Calculated properties

Task: estimate the the study of a defect (r²SCAN+rVV10, against HSE06's band edges) result for interstitial H in Ga7AlSb8 (F-43m).
Answer: E_f(defect) at EF = (EV + EC)/2 for the most favorable chemical potentials 1.87 eV

Q: What does r2SCAN give for LiIrTeO₆ (P-31c, no. 163)?
A: The crystallographic density Dx is 6.66 g/cc, the ΔE vs. competing phases is 55 meV atom⁻¹, the cohesive energy is 4.24 eV per atom and the total DOS at the Fermi energy is 0.19 per eV per atom.

Task: estimate the HSE06 result for OsSbS (P2₁/c, no. 14).
Answer: calculated direct band gap 2.05 eV and calculated Eg (with SOC) 1.82 eV
When OsSbS (P21/c) is measured, the band gap is 1.2 eV (powder, 300 K, handbook value) and the band gap is 1.2 eV (thermal gap, from data above 700 K, resistivity vs temperature).

Task: estimate the r2SCAN result for MnAl₂O₅ (10-1) (C2/c, no. 15) (remark: may be polar).
Answer: surface energy γ 1.66 J m⁻²